1. β-InSe (space group P63/mmc), uniaxial strain ε = -1% along [1-100]: rVV10 (remark: without LO-TO splitting) highest optical phonon frequency at Γ 213 cm⁻¹; vs experiment: unstrained InSe (P63/mmc): highest zone-centre phonon 227 cm⁻¹ (micro-Raman at room temperature)
2. InLuYF7 (space group Amm2), fixed LuScInF7 cell: DFT-PBEsol (remark: without LO-TO splitting) highest optical phonon frequency at Γ 575 cm⁻¹
3. AlCuNiTi (space group P-6m2): SevenNet-l3i5 (machine-learned potential) (remark: without LO-TO splitting) highest optical phonon frequency at Γ 340 cm⁻¹
4. NiPt2Fe (space group P4/mmm), +1% biaxial strain parallel to (001): PET-OMat-S (machine-learned potential) (remark: without LO-TO splitting) highest optical phonon frequency at Γ 220 cm⁻¹
5. Mg5SrP4 (space group P-3m1): PET-OMAD-S (machine-learned potential) (remark: without LO-TO splitting) highest optical phonon frequency at Γ 343 cm⁻¹
6. ordered Ca2Ta0.5Nb0.5N3 (space group C2): DFT-PBEsol (remark: without LO-TO splitting) highest optical phonon frequency at Γ 760 cm⁻¹
7. CdIn2F4 (space group I4/mmm): rVV10 (remark: without LO-TO splitting) highest optical phonon frequency at Γ 347 cm⁻¹
8. Sr3Ca3As4P2 (space group P-62m): MACE-MPA-0 (machine-learned potential) (remark: without LO-TO splitting) highest optical phonon frequency at Γ 365 cm⁻¹
9. WPt5 (space group P-62m), +3% uniaxial strain along [1-100], other dimensions held: DFT-PBEsol (remark: without LO-TO splitting) highest optical phonon frequency at Γ 178 cm⁻¹
10. Al4SiC4 (space group P63mc), uniaxial strain ε = +2% along [1-100]: DFT-PBEsol (remark: without LO-TO splitting) highest optical phonon frequency at Γ 890 cm⁻¹
11. Al5As2Bi3 (space group R3m): DFT (r2SCAN) (remark: without LO-TO splitting) highest optical phonon frequency at Γ 353 cm⁻¹
12. CuSiO3 (space group Pmma): rVV10 (remark: not the ground state; without LO-TO splitting) highest optical phonon frequency at Γ 1020 cm⁻¹
13. SrAg2Se2 (space group P-3m1): vdW-DF3-opt1 (remark: without LO-TO splitting) highest optical phonon frequency at Γ 168 cm⁻¹
14. ordered BiSeI0.5Br0.5 (space group Pm), uniaxial strain ε = +2.4% along [001]: r²SCAN+D3(BJ) (remark: without LO-TO splitting) highest optical phonon frequency at Γ 178 cm⁻¹
15. ZnMgPb3Te5 (space group R3m): DFT (r2SCAN) (remark: without LO-TO splitting) highest optical phonon frequency at Γ 210 cm⁻¹
16. NbInMg2O6 (space group R3): MACE-MPA-0 (machine-learned potential) (remark: without LO-TO splitting) highest optical phonon frequency at Γ 715 cm⁻¹